Formula; Space group; System; observed; Method; Result
ZnTe; -; under uniaxial strain of +3% in the [111] direction; unstrained ZnTe (F-43m): bulk modulus 51 GPa; GGA-PBEsol; bulk modulus B 47 GPa
BN; F-43m, cubic; -1% (001) biaxial strain; -; BLYP; "directionally averaged hole effective mass (harmonic mean) 0.539 mₑ; E(ε) − E(0) 3.621 meV atom⁻¹; direction-averaged in-plane stress σ_ip (positive for tension) -8.978 GPa"
B2 CoAl; -; -; -; EAM (force field); atomic volume 13.1 Å³ per atom
MgZnO2; P63mc; -; -; PET-OMAD-S+D3(BJ) (machine-learned potential); "average κ_L at room temperature 35.45 W/m·K; lattice thermal conductivity perpendicular to the c axis at room temperature 41.64 W/m·K; phonon thermal conductivity along the c-axis at room temperature 23.07 W/m·K; mean phonon thermal conductivity κ_ph at room temperature, excluding phonon-isotope scattering 38.76 W/m·K"